Simulation summary

orthorhombic Ni4PtFe3 (Pmmm, orthorhombic), uniaxial [100] strain of +1% by EAM (force field) => volume 11 Å³/atom
rhombohedral Ga2InBP4 (R3m, rhombohedral) by DFT (r2SCAN) => volume 19 Å³/atom
tetragonal Al3N2As (I-4m2, tetragonal) by DFT (r2SCAN) => volume 14 Å³/atom
trigonal AlBaGeH (P3m1, trigonal), uniaxial [0001] strain of +0.5% by DFT (LDA) => volume 20 Å³/atom; vs measured: unstrained AlBaGeH (P3m1): volume 21.32 Å³/atom (300 K, diffraction)
tetragonal Ni4CoY2Si3 (P-4m2, tetragonal), uniaxial [100] strain of +2% by DFT (PBEsol) => volume 14 Å³/atom
CdHg4Se5 (I-4) by PET-OMAD-S (machine-learned potential) => volume 29 Å³/atom
orthorhombic InHgPdPt (Pmmm, orthorhombic) by SevenNet-l3i5 (machine-learned potential) => volume 18 Å³/atom
trigonal Cd3MgSeTe3 (P3m1, trigonal), ε_biax = -3.6% in the (0001) plane by hybrid DFT (HSE06) => volume 32 Å³/atom
ThCr2Si2-type Pd2BaAs2 by DFT (PBEsol) => volume 21 Å³/atom
hexagonal PtZrMg (P-62m, hexagonal) by DFT (PBEsol) => volume 18 Å³/atom
rhombohedral ZnBe2Mg2Te5 (R3m, rhombohedral) by PET-MAD-S 1.6 (machine-learned potential) => volume 23 Å³/atom
Si5C2Sn3 (Cm), -1% uniaxial strain along [010] by DFT (r2SCAN) => volume 19 Å³/atom
hexagonal Ga3Hf5 (P6_3/mcm, hexagonal), ε_biax = +0.8% in the (0001) plane by SevenNet-0 (machine-learned potential) => volume 20 Å³/atom; vs measured: unstrained Ga3Hf5 (P63/mcm): volume 19.48 Å³/atom (diffraction)
cubic Al2Ir (Fm-3m, cubic) by CHGNet 0.3.0 (machine-learned potential) => volume 17 Å³/atom
monoclinic C8H4As2 (P2_1/c, monoclinic) by r2SCAN+D4 => volume 15 Å³/atom
monoclinic Bi2Sr2O2Se3 (C2/m, monoclinic), under an applied pressure of 2 GPa by DFT (PBEsol) => volume 23 Å³/atom; vs measured: Bi2Sr2O2Se3 (P21/c) at ambient pressure: volume 24.33 Å³/atom (295 K, diffraction)